| formula | space group | system | experiment | theory | result |
|---|---|---|---|---|---|
| Hg$_{2}$Mg$_{3}$SeTe$_{4}$ | R3m, no. 160 | lattice parameters set to Cd$_{3}$Hg$_{2}$SeTe$_{4}$ values | - | GGA-PBEsol | theoretical band gap 0.33 eV |
| Mn$_{6}$BSi$_{2}$ | P$\bar{6}$2m, no. 189 | opposite spins on successive (0001) layers | - | r²SCAN | net magnetic moment 0.78 μB per atom |
| intermetallic AuCu$_{2}$Ag | P4/mmm, no. 123 | - | - | EAM (force field) | elastic constant C44 61.66 GPa; Poisson's ratio (Hill average) 0.396; longitudinal speed of sound in a polycrystal 3.646 km/s; transverse speed of sound in a polycrystal 1.515 km/s; elastic Debye temperature 208.8 K |
| intermetallic Co$_{21}$NiPt$_{2}$ | Immm, no. 71 | at p = 3 GPa | - | EAM (force field) | volume 11.2 Å³ per atom |
| Mo$_{2}$As$_{3}$ (molybdenum arsenide) | C2/m, no. 12 | uniaxial strain ε = -2% along [001] | - | CHGNet 0.3.0 (machine-learned potential) | volume 17.5 Å³ per atom |
| CuInBr4 | C2/m | +1.2% biaxial strain in the (100) plane | - | r²SCAN+D3(BJ) | lattice constant a 12.56 Å; lattice constant b 3.926 Å; lattice constant c 6.717 Å; density 5.076 g/cm³; mean distance to the nearest neighbour 2.664 Å; shortest distance from Cu to its first shell of neighbours 2.681 Å |
| C$_{22}$H$_{14}$N$_{2}$O$_{2}$S | C2/c, no. 15 | -0.8% isotropic strain within the (100) plane | - | r²SCAN+D4 | energy relative to the unstrained cell 0.073 meV/atom; mean in-plane stress, positive in tension -0.157 GPa |
| Si$_{7}$C | Pm, no. 6 | +2% isotropic strain within the (100) plane | - | rSCAN | density of states within about 0.2 eV of the Fermi level 0.049 states/eV per atom |
| rhombohedral AlBiO$_{3}$ | R3c, no. 161 | uniaxial strain ε = -1.2% along [11$\bar{2}$0] | - | r²SCAN | volume 11.0 Å³ per atom |
| SrAl2ZrO6 | R32 | - | - | GGA-PBEsol | formation energy -3.07 eV per atom |
| PtSe3TeV | #8 | (100) in-plane biaxial strain of +2% | - | r²SCAN+D3(BJ) | volume 22.4 Å³ per atom |
| GaIn3AlN5 | R3m | -2.25% uniaxial strain along [11-20] | - | GGA-PBEsol | energy relative to the unstrained cell 4.026 meV/atom; uniaxial stress, positive in tension -4.245 GPa |
| TiRhAuSn | F-43m | - | - | LAK | density of states within about 0.2 eV of the Fermi level 0.680 states/eV per atom; mean Fermi velocity 3.371 10⁵ m/s |
| Al$_{4}$Ga$_{3}$P$_{6}$Sb | R3m, no. 160 | lattice parameters set to Ga$_{3}$Al$_{4}$P$_{6}$As values | - | r²SCAN | mean distance to the nearest neighbour 2.352 Å; mean distance from the Sb site to its 4 nearest neighbours 2.525 Å |
| spinel Co$_{2}$MgO$_{4}$ | - | - | - | r²SCAN | shear modulus (Hill average) 82.92 GPa; Young's modulus (Hill average) 220.8 GPa; elastic constant C11 283.7 GPa; elastic constant C12 185.7 GPa; elastic constant C44 118.0 GPa |
| C$_{2}$H$_{3}$AuClN | P2$_{1}$/m, no. 11 | at p = 0.5 GPa | - | r²SCAN+D3(BJ) | lattice constant a 3.854 Å; lattice constant b 6.076 Å; lattice constant c 9.047 Å; density 4.291 g/cm³; mean distance to the nearest neighbour 1.358 Å; shortest distance from Cl to its first shell of neighbours 2.282 Å |
| C$_{6}$H$_{18}$Cr$_{2}$N$_{12}$ | R$\bar{3}$, no. 148 | at p = 4 GPa | - | HSE | net magnetic moment 0.16 μB per atom |
| intermetallic HfMo$_{8}$ | I4/mmm, no. 139 | - | - | HSE | density of states within about 0.2 eV of the Fermi level 0.373 states/eV per atom |
| PbSi$_{7}$C$_{3}$Ge$_{5}$ | R3m, no. 160 | at p = 12 GPa | - | HSE | theoretical band gap 0.00 eV |
| VW$_{2}$Te$_{4}$Se$_{2}$ | P3m1, no. 156 | - | - | MS-PBEl | largest spin moment on one atom 1.252 μB |
| L12 Ir$_{3}$Hf | - | - | - | r²SCAN | elastic constant C44 223.2 GPa; Poisson's ratio (Hill average) 0.263; longitudinal speed of sound in a polycrystal 5.067 km/s; transverse speed of sound in a polycrystal 2.872 km/s; elastic Debye temperature 382.9 K |
| intermetallic VFeCoGa | F$\bar{4}$3m, no. 216 | uniaxial strain ε = -0.8% along [001] | - | MS1 | net magnetic moment 0.25 μB per atom |
| MoNbS4 | Amm2 | - | - | mBEEF | density of states within about 0.4 eV of the Fermi level 0.369 states/eV per atom |
| Ga$_{2}$PAs | P3m1, no. 156 | - | Ga2PAs (alloy, F-43m): band gap 2.0 eV (300 K) | r²SCAN | theoretical band gap 1.18 eV |
| intermetallic PuZn$_{2}$ | Fd$\bar{3}$m, no. 227 | - | - | GGA-PBEsol | bulk modulus 80 GPa |
| TaHf$_{2}$S$_{5}$Te | P3m1, no. 156 | +1.6% isotropic strain within the (0001) plane | - | HSE06+D3(BJ) | density of states within about 0.2 eV of the Fermi level 0.280 states/eV per atom |
| hexagonal BaF$_{2}$ | - | at p = 4 GPa | BaF2 (Fm-3m) at ambient pressure: refractive index 1.45 | HSE06+BSE | reflectance at 589 nm 7.106 %; refractive index at 589 nm 1.727; refractive index at 193 nm 2.049; extinction coefficient at 193 nm 0.000 |
| Nb$_{3}$V$_{3}$Ge$_{2}$Si | P$\bar{6}$2m, no. 189 | at p = 20 GPa | - | PBEsol+DMFT | largest lasting moment of a d shell in the paramagnet 0.455 μB; largest instantaneous moment of a d shell 1.889 μB; mass enhancement of the quasiparticles 1.350 |
| CsNaMgPb | Ama2 | +1.5% uniaxial strain along [001] | - | GGA-PBEsol | energy relative to the unstrained cell 0.557 meV/atom; uniaxial stress, positive in tension 0.298 GPa |
| intermetallic Nb$_{3}$W$_{5}$ | Im$\bar{3}$m, no. 229 | -2.4% isotropic strain within the (001) plane | - | PBEsol+DMFT | largest lasting moment of a d shell in the paramagnet 0.047 μB; largest instantaneous moment of a d shell 1.697 μB; mass enhancement of the quasiparticles 1.024 |
| CaPdCl$_{4}$ (calcium palladium chloride) | I4/mcm, no. 140 | lattice parameters set to CaCuCl$_{4}$ values | - | PBEsol+DMFT | theoretical band gap 1.00 eV |
| triclinic CuWO4 | P-1 | +2% uniaxial strain along [001] | - | vdW-DF-C09 | density of states within about 0.4 eV of the Fermi level 0.381 states/eV per atom |